Calculated properties

Within r2SCAN, tetragonal Ti5Mo3 (P4/mmm, No. 123) (uniaxial strain ∥ [001]: -2.25%, transverse dimensions constant) is found to have a density of states N(E) averaged over approximately E_F ± 0.2 eV of 1.475 states/eV per atom, a strain energy per atom of 4.537 meV atom⁻¹ and a stress along the uniaxial loading direction (positive for tension) of -4.329 GPa. orthorhombic BaCu2O3 (Cmmm, No. 65) (biaxially strained by +1% in the (001) plane) was studied in SevenNet-0 (machine-learned potential), where its volume equals 15.6 A^3/atom. trigonal PdAuAg2 (P-3m1, No. 164) was studied in TM, where its density of states N(E) averaged over approximately E_F ± 0.2 eV equals 0.313 states/eV per atom and its average Fermi velocity equals 7.377 10⁵ m/s. orthorhombic LiMgLa2Ru2Si4 (C222, No. 21) was studied in PET-OMat-S (machine-learned potential), where its volume equals 18.5 A^3/atom. orthorhombic Co5Ge3 (Cmmm, No. 65) was studied in PBEsol, where its formation energy equals -0.21 eV per atom. As measured, SrO (Fm-3m) has a C12 of 45 GPa (NaCl type, single crystal, 298 K, adiabatic), a Poisson's ratio of 0.235 (isotropic average of measured elastic constants) and a longitudinal speed of sound of 5.674 km/s (300 K, Hill average of single-crystal elastic constants). Within B3PW91, rock-salt SrO (Fm-3m) (remark: doubtful) is found to have a C12 of 49.54 GPa, a Poisson's ratio (Voigt–Reuss–Hill average) of 0.235 and a longitudinal sound velocity v_l (polycrystalline) of 5.846 km s⁻¹. delafossite PdCoO2 (R-3m) (-2% uniaxial strain along [0001]) was studied in HSE06, where its volume equals 10.1 A^3/atom. orthorhombic EuZnIn (Imm2, No. 44) (biaxially strained by +0.8% in the (001) plane) was studied in PBEsol, where its calculated E_gap equals 0.00 eV.